* ordered Sc₀.₄In₀.₂Ga₀.₄N [R-3m], neutral missing Sc atom, simulation box of 40 atoms: HSE06 (remark: doubtful: the moment doesn't fit the electron count, so bands are partly filled on this k-mesh) theoretical max. energy gap near EF 1.655 eV, theoretical energy separation between the highest filled and lowest empty states 0.000 eV, net magnetic moment of the simulation cell (spin only) 1.998 Bohr magnetons, highest spin moment of any atom 0.238 Bohr magnetons
* barium dioxide [Cmce], neutral missing Ba atom (site 2 of 2), simulation box of 24 atoms: PBEsol theoretical max. energy gap near EF 3.012 eV, theoretical energy separation between the highest filled and lowest empty states 0.000 eV
* InSnBr₃ [R3c], Mn on the In site, on 1 of 6 sublattice sites: HSE12 theoretical max. energy gap near EF 1.659 eV, theoretical energy separation between the highest filled and lowest empty states 0.022 eV, net magnetic moment of the simulation cell (spin only) 4 Bohr magnetons, highest spin moment of any atom 4.646 Bohr magnetons
* silver(I) sulfide [Cmcm], Pb on the Ag site (6-fold site), on 1 of 16 sublattice sites: r2SCAN theoretical max. energy gap near EF 0.785 eV, theoretical energy separation between the highest filled and lowest empty states 0.000 eV; vs lab value: undoped Ag2S (α, monoclinic): band gap 1.0 eV (298 K, approximate value)
* zinc-blende magnesium selenide [F-43m], Re on the Mg site, on 1 of 27 sublattice sites: HSE06 theoretical max. energy gap near EF 1.831 eV, net magnetic moment of the simulation cell (spin only) 1 Bohr magnetons, highest spin moment of any atom 0.679 Bohr magnetons; vs lab value: undoped MgSe (zinc blende, F-43m): band gap 4.05 eV (300 K)
* Bi2SO6 [C2/c]: HSE06 theoretical max. energy gap near EF 4.065 eV, theoretical energy separation between the highest filled and lowest empty states 4.065 eV
* In₇Te₁₀ [R32], Sn on the In site (site 1 of 3), on 1 of 14 sublattice sites: PBEsol theoretical max. energy gap near EF 0.770 eV, theoretical energy separation between the highest filled and lowest empty states 0.000 eV
* ordered In₀.₅Ga₀.₅MnO₃ [R3]: HSEsol (remark: doubtful) theoretical max. energy gap near EF 1.389 eV
* ordered Mg₀.₁₂₅Cd₀.₁₂₅Zn₀.₇₅S [P-42m], In on the Zn site (site 1 of 3), on 1 of 12 sublattice sites: HSE06 theoretical max. energy gap near EF 2.482 eV, theoretical energy separation between the highest filled and lowest empty states 0.000 eV
* Pb₃SnS₃Se [Cm]: HISS theoretical max. energy gap near EF 0.437 eV, theoretical energy separation between the highest filled and lowest empty states 0.437 eV
* GeI2 [R-3m]: HSE06 theoretical max. energy gap near EF 2.588 eV, theoretical energy separation between the highest filled and lowest empty states 2.588 eV; vs lab value: GeI2 (P-3m1): band gap 2.59 eV (optical measurement)
* CaRuO₄ [I4₁/amd], La on the Ca site, on 1 of 6 sublattice sites: PBEsol theoretical max. energy gap near EF 0.372 eV, theoretical energy separation between the highest filled and lowest empty states 0.000 eV
* LiLaPtSn [F-43m], Pd on the Pt site, on 1 of 8 sublattice sites: r2SCAN theoretical max. energy gap near EF 0.674 eV, theoretical energy separation between the highest filled and lowest empty states 0.674 eV
* ordered In₀.₁₂₅Ga₀.₆₂₅Al₀.₂₅P [Pm]: M06-SX theoretical max. energy gap near EF 2.151 eV, theoretical energy separation between the highest filled and lowest empty states 2.151 eV
* ordered Ga₀.₅Al₀.₅As₀.₂₅Sb₀.₇₅ [Pm]: LDA theoretical max. energy gap near EF 0.268 eV, theoretical energy separation between the highest filled and lowest empty states 0.268 eV
* CsFeMo₂O₈ [P-3], neutral missing Mo atom, simulation box of 36 atoms: HSE06 (remark: not the ground state) theoretical max. energy gap near EF 2.871 eV, theoretical energy separation between the highest filled and lowest empty states 2.871 eV, net magnetic moment of the simulation cell (spin only) 15 Bohr magnetons, highest spin moment of any atom 4.169 Bohr magnetons
* Cd2Hg3Zn3S8 [P-4], Bi substituting for Zn (site 1 of 2), 1 in 6: HLE17 theoretical max. energy gap near EF 1.430 eV, theoretical energy separation between the highest filled and lowest empty states 0.000 eV
* Cu₃Nb₂O₈ [P-1], Lu on the Nb site, on 1 of 4 sublattice sites: r2SCAN+D3(BJ) (remark: not the ground state) theoretical max. energy gap near EF 1.112 eV, theoretical energy separation between the highest filled and lowest empty states 0.402 eV; vs lab value: Cu3Nb2O8 (P-1): band gap 2.5 eV (film, 145 nm, 295 K, UV-vis absorption edge)
* stannite CZGS, Ag on the Cu site, on 1 of 8 sublattice sites: MN12-SX theoretical max. energy gap near EF 1.418 eV, theoretical energy separation between the highest filled and lowest empty states 1.418 eV; vs lab value: undoped Cu2ZnGeS4 (stannite, I-42m): band gap 2.25 eV (300 K, direct)
* K2NiF4-type Ba₂ZrO₄, Pt on the Zr site, on 1 of 5 sublattice sites: PBEsol theoretical max. energy gap near EF 2.688 eV, theoretical energy separation between the highest filled and lowest empty states 2.688 eV
* V₄O₃F₅ [Imm2], Ti on the vanadium site (next to 3 F and 3 O), on 1 of 12 sublattice sites: HSE06 (remark: doubtful: the cells may be in different spin or electronic states, so their differences needn't come from the stated change) theoretical max. energy gap near EF 0.983 eV, theoretical energy separation between the highest filled and lowest empty states 0.983 eV, highest spin moment of any atom 2.322 Bohr magnetons
* Sr2SeBr2, Te substituting for Br in a sheet, 1 in 14: HSE06 (remark: doubtful) theoretical max. energy gap near EF 2.615 eV
* HgZn₅S₆ [P3m1]: HSE06 theoretical max. energy gap near EF 2.001 eV, theoretical energy separation between the highest filled and lowest empty states 2.001 eV
* Li₂BaSiSSe₃ [Cm]: HSE06 theoretical max. energy gap near EF 3.001 eV, theoretical energy separation between the highest filled and lowest empty states 3.001 eV